{"compound": "V2Ba3O8", "space_group": "R-3m", "method": "r²SCAN", "lattice parameter along the a axis [Å]": 5.794, "unit-cell edge length c [Å]": 21.34, "volumetric mass density [g/cm3]": 5.155, "mean distance to the closest neighbouring atom [Å]": 1.932, "minimum distance from V to its nearest neighbors [Å]": 1.703, "longest V–X distance (X = first-shell neighbor) [Å]": 1.720, "observed": "a = 5.791, c = 21.321 Å (diffraction), density = 5.2 g/cm³ (Sr3(PO4)2 type, single crystal, X-ray density, X-ray diffraction)"}
{"compound": "AgRh3Ir2", "space_group": "P3m1", "system": "under uniaxial strain of -1.5% in the [0001] direction", "method": "r²SCAN", "lattice parameter along the a axis [Å]": 2.744, "unit-cell edge length c [Å]": 13.28, "volumetric mass density [g/cm3]": 15.36, "mean distance to the closest neighbouring atom [Å]": 2.663, "minimum distance from Rh to its nearest neighbors [Å]": 2.641, "longest Rh–X distance (X = first-shell neighbor) [Å]": 2.841}
{"compound": "HgCd4S4Te", "space_group": "Imm2", "method": "GGA-PBEsol", "lattice parameter along the a axis [Å]": 4.249, "b lattice parameter [Å]": 4.249, "unit-cell edge length c [Å]": 29.53, "volumetric mass density [g/cm3]": 5.644, "mean distance to the closest neighbouring atom [Å]": 2.565}
{"compound": "orthorhombic CuSrO2", "method": "r²SCAN", "lattice parameter along the a axis [Å]": 3.391, "b lattice parameter [Å]": 11.30, "unit-cell edge length c [Å]": 5.629, "volumetric mass density [g/cm3]": 5.640, "mean distance to the closest neighbouring atom [Å]": 2.102, "minimum distance from O to its nearest neighbors [Å]": 1.933, "observed": "a = 3.574, b = 16.332, c = 3.911 Å (orthorhombic, zigzag Cu-O chains, powder X-ray diffraction, on the paper's own axes), density = 5.32 g/cm³ (single crystal, X-ray density)"}
{"compound": "CuYSi", "space_group": "P4/nmm", "system": "under 1.5 GPa pressure", "method": "r²SCAN", "lattice parameter along the a axis [Å]": 4.066, "unit-cell edge length c [Å]": 6.557, "volumetric mass density [g/cm3]": 5.531, "mean distance to the closest neighbouring atom [Å]": 2.628, "minimum distance from Si to its nearest neighbors [Å]": 2.488, "longest Si–X distance (X = first-shell neighbor) [Å]": 2.488}
{"compound": "Mn3Zn11", "space_group": "Immm", "system": "-1% biaxial strain in the (001) plane", "method": "GGA-PBEsol", "lattice parameter along the a axis [Å]": 2.629, "b lattice parameter [Å]": 11.53, "unit-cell edge length c [Å]": 12.70, "volumetric mass density [g/cm3]": 7.629, "mean distance to the closest neighbouring atom [Å]": 2.510, "minimum distance from Zn to its nearest neighbors [Å]": 2.434}
{"compound": "InPd3AuNi", "space_group": "P-6m2", "method": "r²SCAN", "lattice parameter along the a axis [Å]": 4.493, "unit-cell edge length c [Å]": 5.381, "volumetric mass density [g/cm3]": 12.18, "mean distance to the closest neighbouring atom [Å]": 2.620}
{"compound": "B7N2P3As2", "space_group": "R3m", "method": "r²SCAN", "lattice parameter along the a axis [Å]": 3.119, "unit-cell edge length c [Å]": 53.19, "volumetric mass density [g/cm3]": 3.852, "mean distance to the closest neighbouring atom [Å]": 1.828}